DFT results

Gd2CuO4 in I4/mmm, -3% biaxial strain in the (001) plane; PBE; volume: 13 Å³ per atom [expt.: unstrained Gd2CuO4 (I4/mmm): volume 12.85 Å³/atom (diffraction)]
BaCaTiO₄ in I4mm, #107; MACE-MPA-0 (machine-learned potential); volume: 14 Å³ per atom
D023 ZrAl₃ in I4/mmm, #139; EAM (force field); volume: 18 Å³ per atom [expt.: volume 17.26 Å³/atom (diffraction)]
PbSi2C2Sn in Imm2, at 3 GPa; PET-OMAD-S (machine-learned potential); volume: 17 Å³ per atom